Simulation summary

anatase-type ZrO2 by r2SCAN => volumetric mass density 4.75 g cm⁻³, energy relative to the most stable decomposition products 48 meV per atom, cohesive energy (E_coh) 7.48 eV/atom; vs experiment: ZrO2 (phase not stated): density = 6.1 g/cm³ (ceramic, hot isostatically pressed), cohesive energy = 7.573 eV per atom (heats of formation)
Cd3Te2Se [Cc] by HSE06 => calculated min. direct gap 1.46 eV
NaMgSCl [Pnma] by SCAN => magnetization M 0.00 μB per atom
PdCu4AgAu6 [Pmmm] by r2SCAN => volumetric mass density 14.96 g cm⁻³, energy relative to the most stable decomposition products -1 meV per atom, cohesive energy (E_coh) 3.68 eV/atom, total density of states (TDOS) at E_F 0.23 per eV per atom
Sn(NO3)4 [P21/c] by r2SCAN+rVV10 => atomic volume 12.5 Å^3/atom
Zr2GaBi2Sb [P-4m2] by r2SCAN => magnetization M 0.00 μB per atom
K2Gd2Y2O3NI5 [C2/m] by HSEsol (remark: the magnetic order is undecided) => magnetization M 0.00 μB per atom
Mg7Hg24MoNSe31 [R3m] by r2SCAN+rVV10 => calculated E_gap 0.00 eV
Al2Mo3O12 [R-3c] by r2SCAN => magnetization M 0.00 μB per atom
sperrylite (PtAs2) by PBEsol => bulk modulus B 156 GPa; vs experiment: bulk modulus = 224 GPa (cubic pyrite, powder, synchrotron X-ray diffraction in diamond anvil cell)
beta-Ca2SiO4(100) by r2SCAN => ionization potential (IP) 6.10 eV
Cr3MnFe4Al8Si8 [Cmm2], interstitial H by r2SCAN => binding energy E_b of one inserted H atom -0.61 eV, ΔV on adding one H atom 4.5 Å^3, change in total magnetization of the cell upon insertion of one H atom 1 μ_B
Y6Pt7Ag [R-3], (10-10) surface by r2SCAN => workfunction 3.20 eV
Zr20Ge16O [C2/m], no spin by r2SCAN => atomic volume 18.8 Å^3/atom
S3O9(02-21) [R3m] by r2SCAN => surface energy γ 0.03 J m⁻²
Sr3Ti14N21 [P3] by r2SCAN => volumetric mass density 4.33 g cm⁻³, energy relative to the most stable decomposition products 49 meV per atom, cohesive energy (E_coh) 6.13 eV/atom, total density of states (TDOS) at E_F 0.24 per eV per atom
CeRhAuSi [Cmcm] by r2SCAN => maximum atomic magnetic moment μ_max 0.97 μ_B, J_s 0.00 T, absolute DOS spin polarization at E_F 0.00 %, min(E_non-FM) − E_FM -6 meV per magnetic atom
La4InTe3 [Pm-3m] by r2SCAN+rVV10 => E_form -1.56 eV/atom
ZnTiTeO6 [P312] by DD-r2SCANH with spin-orbit coupling => DD-r²SCANH E_g(min. direct) − E_g(fundamental) 0.11 eV
PbAl2S3(0001) [P-31m] by r2SCAN => ionization potential (IP) 4.38 eV
YZrRe3Ir(10-12) [P63mc] by r2SCAN => surface energy γ 2.58 J m⁻²
Ca3Au [Pnma] by r2SCAN => mean energy for a set of vacant lattice sites 1.07 eV
Rh2HfSn(11-20) [P63/mmc] by r2SCAN => workfunction 4.52 eV
RbLiSn2 [P-1] by r2SCAN+rVV10 => volumetric mass density 4.19 g cm⁻³, energy relative to the most stable decomposition products 80 meV per atom, cohesive energy (E_coh) 2.64 eV/atom